WC run on tetragonal AuCu₂ [I4/mmm] finished: density of states N(E) averaged over approximately E_F ± 0.2 eV = 0.292 states/eV per atom, average electron speed at the Fermi level = 10.47 10⁵ m/s
PBE run on orthorhombic AuSn₄ [Ccce], keeping the NiSn₄ lattice (remark: doubtful) finished: density of states N(E) averaged over approximately E_F ± 0.2 eV = 0.373 states/eV per atom
PBEsol run on Ag3Pd3GaSb [R3m] finished: density of states N(E) averaged over approximately E_F ± 0.2 eV = 0.339 states/eV per atom
PBEsol run on cubic LuAu₂In [Fm3̄m], +3% biaxial strain parallel to (001) finished: density of states N(E) averaged over approximately E_F ± 0.2 eV = 0.395 states/eV per atom, average electron speed at the Fermi level = 8.630 10⁵ m/s
r2SCAN run on hexagonal BaSi₂ [P6/mmm] finished: density of states N(E) averaged over approximately E_F ± 0.2 eV = 0.603 states/eV per atom
rVV10 run on monoclinic Ru₂NbCN₂ [Pm] finished: density of states N(E) averaged over approximately E_F ± 0.2 eV = 0.746 states/eV per atom
PBEsol run on FeNi3B2 [Fmm2], +1% uniaxial strain along [010] (remark: not the ground state) finished: density of states N(E) averaged over approximately E_F ± 0.2 eV = 0.795 states/eV per atom, DOS spin polarization near E_F = -26.93 %, largest single-site spin moment (m_max) = 1.707 μB, strain energy = 0.862 meV atom⁻¹, longitudinal stress in uniaxial tension (+) or compression (−) = 3.197 GPa
PBEsol+SOC run on tetragonal Zr₂CN [P4/mmm], +1.5% biaxial strain parallel to (100) finished: density of states N(E) averaged over approximately E_F ± 0.2 eV = 0.259 states/eV per atom, average electron speed at the Fermi level = 7.920 10⁵ m/s
LDA run on cubic Ti [Im3̄m] finished: density of states N(E) averaged over approximately E_F ± 0.2 eV = 2.003 states/eV per atom, average electron speed at the Fermi level = 3.275 10⁵ m/s, energy relative to hcp = 85.58 meV atom⁻¹
LDA run on trigonal TiMoSeS [P3m1], -0.75% [112̄0] uniaxial strain finished: density of states N(E) averaged over approximately E_F ± 0.2 eV = 0.657 states/eV per atom, average electron speed at the Fermi level = 3.941 10⁵ m/s, strain energy = 0.515 meV atom⁻¹, longitudinal stress in uniaxial tension (+) or compression (−) = -1.503 GPa
revPBE run on trigonal Pb₂Si₃C₄Ge [P3m1] finished: density of states N(E) averaged over approximately E_F ± 0.2 eV = 0.151 states/eV per atom
LDA run on orthorhombic LaMnSi₂ [Cmcm], -1% biaxial strain parallel to (100) finished: density of states N(E) averaged over approximately E_F ± 0.2 eV = 0.559 states/eV per atom, DOS spin polarization near E_F = -22.19 %, largest single-site spin moment (m_max) = 1.594 μB [experimental value: unstrained LaMnSi2 (TbFeSi2 type, Cmcm): ordered moment 2.07 μB (for Mn, neutron diffraction)]
PBE run on rhombohedral CdSnO₂ [R3m] finished: density of states N(E) averaged over approximately E_F ± 0.2 eV = 0.147 states/eV per atom
WC run on CaF2-type NiSi₂, at p = 12 GPa finished: density of states N(E) averaged over approximately E_F ± 0.2 eV = 0.290 states/eV per atom, average electron speed at the Fermi level = 6.340 10⁵ m/s
AM05 run on cubic ordered Cd₀.₇₅Zn₀.₂₅ [Pm3̄m] finished: density of states N(E) averaged over approximately E_F ± 0.2 eV = 0.335 states/eV per atom
GFN1-xTB (tight binding) run on trigonal ordered Si₀.₅Ge₂.₅C [P3m1] finished: density of states N(E) averaged over approximately E_F ± 0.2 eV = 0.252 states/eV per atom
LDA run on HgGaSe₂, two-dimensional (2D) nanosheet finished: density of states N(E) averaged over approximately E_F ± 0.2 eV = 0.546 states/eV per atom
LDA (VWN) run on rhombohedral Ti₅C₂N₃ [R3̄m] finished: density of states N(E) averaged over approximately E_F ± 0.2 eV = 0.320 states/eV per atom
PBE run on Zr3Ta3Ga4 [Amm2], -0.8% biaxial strain in the (001) plane finished: density of states N(E) averaged over approximately E_F ± 0.2 eV = 0.716 states/eV per atom, strain energy = 2.161 meV atom⁻¹, average in-plane normal stress (+ tensile, − compressive) = -2.305 GPa
r2SCAN run on rhombohedral TiWCO [R3m] finished: density of states N(E) averaged over approximately E_F ± 0.2 eV = 0.230 states/eV per atom, average electron speed at the Fermi level = 6.484 10⁵ m/s
LDA run on Ga-II [I4̄3d] finished: density of states N(E) averaged over approximately E_F ± 0.2 eV = 0.432 states/eV per atom
LDA run on tetragonal TaRuCo₂ [P4/mmm] finished: density of states N(E) averaged over approximately E_F ± 0.2 eV = 1.102 states/eV per atom, average electron speed at the Fermi level = 3.099 10⁵ m/s
r2SCAN run on orthorhombic NbW [Cmmm] finished: density of states N(E) averaged over approximately E_F ± 0.2 eV = 0.644 states/eV per atom, average electron speed at the Fermi level = 7.268 10⁵ m/s, Voigt–Reuss–Hill shear modulus = 72.16 GPa, E_Hill = 197.1 GPa
LAK run on rhombohedral Ti₄WC₅ [R3̄m], +1.6% biaxial strain parallel to (0001) finished: density of states N(E) averaged over approximately E_F ± 0.2 eV = 0.217 states/eV per atom
PBEsol run on tetragonal NbNiAl₂ [I4̄m2], shear strain of +3% between the [110] and [001] directions finished: density of states N(E) averaged over approximately E_F ± 0.2 eV = 0.845 states/eV per atom, average electron speed at the Fermi level = 2.903 10⁵ m/s, strain energy = 1.879 meV atom⁻¹, shear stress σ_s = 1.443 GPa
r2SCAN run on B2 NiAl [Pm-3m] finished: density of states N(E) averaged over approximately E_F ± 0.2 eV = 0.400 states/eV per atom, average electron speed at the Fermi level = 7.222 10⁵ m/s, Voigt–Reuss–Hill shear modulus = 84.08 GPa, E_Hill = 217.7 GPa, C11 = 231.1 GPa, C12 = 149.4 GPa [experimental value: shear modulus 71.5 GPa (B2, 298 K), Young's modulus 188 GPa (B2, polycrystal, 298 K, stoichiometric), C11 204.6 GPa (single crystal), C12 137 GPa]
PBEsol run on PdAuAgBi [R-3m] finished: density of states N(E) averaged over approximately E_F ± 0.2 eV = 0.291 states/eV per atom
PBEsol run on hexagonal Ag₄Bi₃Sb [P6̄m2] finished: density of states N(E) averaged over approximately E_F ± 0.2 eV = 0.442 states/eV per atom
optB88-vdW run on MoRuSi [F-43m] finished: density of states N(E) averaged over approximately E_F ± 0.2 eV = 0.174 states/eV per atom, average electron speed at the Fermi level = 3.494 10⁵ m/s
PBE run on tetragonal La₂Bi [I4/mmm] finished: density of states N(E) averaged over approximately E_F ± 0.2 eV = 1.341 states/eV per atom
PBE run on orthorhombic AgCo [Pmmn], keeping the AgAl lattice finished: density of states N(E) averaged over approximately E_F ± 0.2 eV = 1.246 states/eV per atom, average electron speed at the Fermi level = 2.466 10⁵ m/s, DOS spin polarization near E_F = -75.28 %, largest single-site spin moment (m_max) = 1.904 μB
r2SCAN run on hexagonal SbVSe₄ [P6̄m2] finished: density of states N(E) averaged over approximately E_F ± 0.2 eV = 0.316 states/eV per atom, DOS spin polarization near E_F = 22.60 %, largest single-site spin moment (m_max) = 1.236 μB